Calculated properties

In the lab, Ti2Pd3 (Cmcm) shows a volume of 15.33 Å³/atom (diffraction).
Q: What does MEAM (force field) give for Ti2Pd3 [No. 63]?
A: The atomic volume is 15.3 A^3/atom.

Task: estimate the GGA-PBEsol result for ordered W0.5Mo0.5Al5 [No. 149].
Answer: cell length a 4.878 Å and lattice parameter c 8.830 Å

Task: estimate the GGA-PBEsol result for Zn substituting for Ga in CuGaSe2 [P3m1] (1 in 9).
Answer: cell length a 3.924 Å, lattice parameter c 6.472 Å, average nearest-neighbor distance at the 4-coordinate dopant site 2.477 Å and change in cell volume per atom -0.792 %

Q: What does PBE+D3 give for substitutional bismuth on the selenium site (site 3 of 3) in SnGeSSe3 [No. 156] (1 of 12 replaced) (remark: doubtful: this method may have relaxed the cell to another structure than the given one)?
A: The energy of substitution is -0.05 eV.

Task: estimate the SevenNet-0 (machine-learned potential) result for LaIn2ScO6 [R3].
Answer: Hill shear modulus 50.84 GPa, VRH Young's modulus 135.1 GPa, elastic constant C11 228.5 GPa, elastic constant C12 120.7 GPa, elastic constant C13 88.11 GPa and elastic constant C33 162.9 GPa

Q: What does r2SCAN+rVV10 give for ordered SnS1.5Se0.5 [No. 156]?
A: The calculated largest spacing between adjacent energy levels near the Fermi level is 0.869 eV and the calculated occupied-unoccupied gap is 0.869 eV.

Task: estimate the PBE0@PBE result for the (001) surface plane of germanium (Ge) (H-terminated 8.5 Å slab).
Answer: E_vac − E_CBM 2.74 eV

Q: What does PET-MAD-S 1.6 (machine-learned potential) give for the (110) surface plane of AlBAs2 [No. 12] (3.5 Å thick film)?
A: The surface energy γ is 0.78 J m-2.